DFT results

With HSE06+D3(BJ), we obtain for Se substituting for Br in HfVBr6 (P-31m) (1 in 18) a calculated largest eigenvalue gap in the neighborhood of the Fermi level of 1.900 eV, a calculated energy gap between occupied and unoccupied states of 1.900 eV, a M_tot per cell of 8 μ_B and a highest spin moment of any atom of 2.589 μ_B.
Calculations on a Ca(Zn) center in wolframite-type ZnWO4 (1/4 substitution) with r²SCANh yield a calculated largest eigenvalue gap in the neighborhood of the Fermi level of 4.519 eV and a calculated energy gap between occupied and unoccupied states of 4.519 eV.
With HSE06, we obtain for a Sb(Mg) center in MgPb3S4 (C2/m, monoclinic) (1/6 substitution) a calculated largest eigenvalue gap in the neighborhood of the Fermi level of 0.346 eV and a calculated energy gap between occupied and unoccupied states of 0.000 eV.
Calculations on a neutral As(Gd) center in GdZnAsO (P4/nmm, tetragonal) (32-atom host supercell) with HSE06 yield a calculated largest eigenvalue gap in the neighborhood of the Fermi level of 1.646 eV, a calculated energy gap between occupied and unoccupied states of 1.646 eV, a M_tot per cell of 49 μ_B and a highest spin moment of any atom of 6.941 μ_B.
With HSE06, we obtain for Sn substituting for Hf (next to 2 S and 4 Se) in a sheet of Hf2Zr3S7Se3 (1 in 4) a calculated largest eigenvalue gap in the neighborhood of the Fermi level of 1.296 eV and a calculated energy gap between occupied and unoccupied states of 1.296 eV.
Calculations on MgCd4Te5 (R3m, rhombohedral) with HSE03 yield a calculated largest eigenvalue gap in the neighborhood of the Fermi level of 1.569 eV and a calculated energy gap between occupied and unoccupied states of 1.569 eV.
With MN15, we obtain for CsPbBiCl6 (P312) a calculated largest eigenvalue gap in the neighborhood of the Fermi level of 6.247 eV and a calculated energy gap between occupied and unoccupied states of 6.247 eV.
With HSE12s, we obtain for Cd3Zn4S7 (Cm, monoclinic) a calculated largest eigenvalue gap in the neighborhood of the Fermi level of 2.725 eV and a calculated energy gap between occupied and unoccupied states of 2.725 eV.
Calculations on an Au(Hg) center in montroydite (HgO) (Pnma, orthorhombic) (1/16 substitution) with r²SCAN+D3(BJ)-ATM yield a calculated largest eigenvalue gap in the neighborhood of the Fermi level of 0.525 eV and a calculated energy gap between occupied and unoccupied states of 0.525 eV. In experiments on undoped HgO (Pnma), the band gap is 2.19 eV (powder, photoconductivity).
With HSE06, we obtain for BeZn2STe2 (P6_3mc, hexagonal) a calculated largest eigenvalue gap in the neighborhood of the Fermi level of 1.514 eV and a calculated energy gap between occupied and unoccupied states of 1.514 eV.
Calculations on K2IrF6 (P-3m1, trigonal) with HSE06 yield a calculated largest eigenvalue gap in the neighborhood of the Fermi level of 2.504 eV, a calculated energy gap between occupied and unoccupied states of 1.945 eV and a highest spin moment of any atom of 0.797 μ_B.
With B3PW91, we obtain for Mg2Ni3O8 (C2/m, monoclinic) a calculated largest eigenvalue gap in the neighborhood of the Fermi level of 2.856 eV and a calculated energy gap between occupied and unoccupied states of 2.856 eV.
With LDA, we obtain for a neutral O(i) center in PbC4O4 (I4_1/amd, tetragonal) (36-atom host supercell) (remark: doubtful) a calculated largest eigenvalue gap in the neighborhood of the Fermi level of 2.399 eV.
Calculations on Zn substituting for Al (site 3 of 3) in Sc2InAl3N6 (Pmm2) (1 in 12) with HSE12s yield a calculated largest eigenvalue gap in the neighborhood of the Fermi level of 1.689 eV, a calculated energy gap between occupied and unoccupied states of 0.368 eV, a M_tot per cell of 1 μ_B and a highest spin moment of any atom of 0.212 μ_B.
Calculations on a Nb(Hf) center in KCuHfS3 (Cmcm, orthorhombic) (1/6 substitution) with r2SCAN yield a calculated largest eigenvalue gap in the neighborhood of the Fermi level of 0.484 eV and a calculated energy gap between occupied and unoccupied states of 0.484 eV. In experiments on KCuHfS3 (Cmcm), the optical gap is 1.7 eV (roughly, at an unstated temperature, by diffuse reflectance, on a powder).
Calculations on a Ge(Tl) center in CaTl2O4 (Cmcm, orthorhombic) (1/12 substitution) with r²SCAN+rVV10 yield a calculated largest eigenvalue gap in the neighborhood of the Fermi level of 0.455 eV and a calculated energy gap between occupied and unoccupied states of 0.000 eV.
With sX-LDA, we obtain for a neutral La-on-Au antisite in SrLaAuSTe2 (Cmcm) (36-atom cell) a calculated largest eigenvalue gap in the neighborhood of the Fermi level of 1.018 eV, a M_tot per cell of 2 μ_B and a highest spin moment of any atom of 0.350 μ_B.
Calculations on a Te(Se) center in Th2N2Se (P-3m1, trigonal) (1/6 substitution) with HSE06 yield a calculated largest eigenvalue gap in the neighborhood of the Fermi level of 2.342 eV and a calculated energy gap between occupied and unoccupied states of 2.342 eV.
With PBEsol, we obtain for a neutral N vacancy (site 6 of 8) in In4GaAl3N8 (Cm) (32-atom cell) a calculated largest eigenvalue gap in the neighborhood of the Fermi level of 1.354 eV and a calculated energy gap between occupied and unoccupied states of 0.000 eV.
Calculations on a neutral Cd vacancy (site 4 of 4) in Cd4Zn4S7Te (Pm) (32-atom cell) with HSE06 yield a calculated largest eigenvalue gap in the neighborhood of the Fermi level of 1.738 eV and a calculated energy gap between occupied and unoccupied states of 0.000 eV.
With GW (G0W0 from HSE06), we obtain for a Co(Zn) center in ilmenite-type ZnGeO3 (R-3, rhombohedral) (1/8 substitution) a calculated largest eigenvalue gap in the neighborhood of the Fermi level of 4.117 eV and a calculated energy gap between occupied and unoccupied states of 4.117 eV.
Calculations on an Ir(Pt) center in 1T-PtS2 (P-3m1, trigonal) (1/9 substitution) with HSE06+D3(BJ) yield a calculated largest eigenvalue gap in the neighborhood of the Fermi level of 0.811 eV and a calculated energy gap between occupied and unoccupied states of 0.000 eV. Experimentally, undoped PtS2 (P-3m1) has a band gap of 0.95 eV (layer-type structure).
With HSE06, we obtain for MgV2O6 (C2/m, monoclinic) a calculated largest eigenvalue gap in the neighborhood of the Fermi level of 4.104 eV and a calculated energy gap between occupied and unoccupied states of 4.104 eV.
Calculations on a Cl(I) center in Cs3Au2I (P4/mmm, tetragonal) (1/4 substitution) with HSE06 yield a calculated largest eigenvalue gap in the neighborhood of the Fermi level of 1.982 eV and a calculated energy gap between occupied and unoccupied states of 1.982 eV.
With LC-ωPBE, we obtain for a neutral Ba vacancy in Ba2Bi2Se5 (P-3m1) (36-atom cell) (remark: doubtful) a calculated largest eigenvalue gap in the neighborhood of the Fermi level of 2.955 eV.
With DD-PBE0, we obtain for Ga3BP4 (Amm2) a calculated largest eigenvalue gap in the neighborhood of the Fermi level of 1.438 eV and a calculated energy gap between occupied and unoccupied states of 1.438 eV.
With HSE12s, we obtain for K8Sc4In4PO15 (Cm, monoclinic) a calculated largest eigenvalue gap in the neighborhood of the Fermi level of 1.823 eV, a calculated energy gap between occupied and unoccupied states of 1.511 eV and a highest spin moment of any atom of 0.351 μ_B.
With HSEsol, we obtain for a Sb(S) center (site 2 of 4) in Ag2ZnSiS4 (Pc, monoclinic) (1/16 substitution) a calculated largest eigenvalue gap in the neighborhood of the Fermi level of 1.034 eV, a calculated energy gap between occupied and unoccupied states of 1.034 eV, a M_tot per cell of 1 μ_B and a highest spin moment of any atom of 0.257 μ_B. Experiment gives undoped Ag2ZnSiS4 (monoclinic, Pc) a band gap of 3.28 eV (direct).
Calculations on a neutral Li(i) center in LaOH (R-3m, rhombohedral) (24-atom host supercell) with AM05 yield a calculated largest eigenvalue gap in the neighborhood of the Fermi level of 2.288 eV and a calculated energy gap between occupied and unoccupied states of 0.161 eV.
Calculations on MgAg2SiSe4 (I-42m, tetragonal) with PBEsol yield a calculated largest eigenvalue gap in the neighborhood of the Fermi level of 0.709 eV and a calculated energy gap between occupied and unoccupied states of 0.709 eV.
With LMBJ, we obtain for a Te(P) center (site 10 of 10) in SrSi7P10 (P1, triclinic) (dopant: Te, 10%) a calculated largest eigenvalue gap in the neighborhood of the Fermi level of 0.787 eV and a calculated energy gap between occupied and unoccupied states of 0.000 eV.
Calculations on GeSi13 (C2, monoclinic) with HSE06 yield a calculated largest eigenvalue gap in the neighborhood of the Fermi level of 1.107 eV and a calculated energy gap between occupied and unoccupied states of 1.107 eV.